As measured, unstrained Nb (Im-3m) has a volume of 18.56 Å³/atom (diffraction). Within optB88-vdW, niobium metal [Im-3m, cubic] (+1.6% biaxial strain in the (110) plane) is found to have a volume of 18.3 Å³/atom. GaZnCu2Y4 [R-3m, rhombohedral] was studied in DFT-PBEsol, where its volume equals 21.1 Å³/atom. Within MACE-MPA-0 (machine-learned potential), Fe2CuInSe4 [I-42m, tetragonal] is found to have a volume of 23.7 Å³/atom. Within vdW-DF2, Mg7Sn [P-6m2] is found to have a volume of 23.5 Å³/atom. Ti2GaN [P63/mmc] (+1.5% uniaxial strain along [0001]) was studied in DFT-PBEsol, where its volume equals 12.7 Å³/atom. Na2Se5 [C2/m, monoclinic] was studied in DFT (r2SCAN), where its volume equals 25.2 Å³/atom. AgCa2 [I4/mmm, tetragonal] was studied in DFT-PBEsol, where its volume equals 29.5 Å³/atom. Within rev-vdW-DF2, In2PbO4 [R-3m, rhombohedral] is found to have a volume of 16.3 Å³/atom. Within DFT (r2SCAN), Zn2SnCdTe4 [C2/m, monoclinic] is found to have a volume of 26.5 Å³/atom. InZn4Cu5 [P4/mmm, tetragonal] (+1.6% uniaxial strain along [110]) was studied in DFT (r2SCAN), where its volume equals 13.3 Å³/atom. Within DFT-PBEsol, ordered Mg0.25Zn0.75Co [P4/mmm, tetragonal] is found to have a volume of 12.0 Å³/atom. Within MACE-MPA-0 (machine-learned potential), NbZnLaBaO6 [P1, triclinic] is found to have a volume of 13.8 Å³/atom.